Simulation summary

compound, space group, case, theory, remark, result, experiment
SbBiSe2Te, "R3m, no. 160", -, PBE+D3(BJ), -, D_calc 7.094 g/cm^3; mean nearest-neighbor separation 2.939 Å; cell parameter a 4.163 Å; lattice parameter c 28.84 Å; avg. NN distance at the Bi site (6 neighbors) 3.054 Å, "a = 4.16, c = 29.41 Å (powder XRD of crushed crystals)"
germanium(II) telluride, "P6_3/mmc, no. 194", -, rev-vdW-DF2, -, D_calc 6.083 g/cm^3; mean nearest-neighbor separation 3.016 Å; cell parameter a 4.156 Å; lattice parameter c 7.307 Å; smallest separation between any germanium atom and another atom 3.016 Å, GeTe (R3m): density = 6.19 g/cm³ (298 K)
silicon dicarbide, "P-3m1, no. 164", +0.5% isotropic strain within the (0001) plane, PET-OMAD-S (machine-learned potential), -, frequency of the lowest Γ-point optical mode (negative values denote imaginary frequencies) 185.8 cm⁻¹, -
CuPt, "P4/mmm, no. 123", pressurized to 6 GPa, DFT (PBE), -, (V − V_0)/V_0 -2.901 %, -
LiNbS3, "R3c, no. 161", pressurized to 16 GPa, DFT (PBEsol), doubtful, density of states within about 0.2 eV of the Fermi energy 0.070 states/eV per atom, -
Fe, I4/mmm, +2.25% shear strain between [110] and [001], SevenNet-0 (machine-learned potential), doubtful, energy relative to the unstrained structure 2.363 meV atom⁻¹; tangential stress 3.115 GPa, -
TiO2-II, Pbcn, +0.5% uniaxial strain along [001], DFT-LDA, -, maximum distance from O to its first-shell neighbors 2.052 Å; mean strain normal to the load axis -0.160 %, -
NiPd, P-6m2, -, EAM (force field), without LO-TO splitting, highest optical phonon frequency at Γ 248 cm⁻¹, -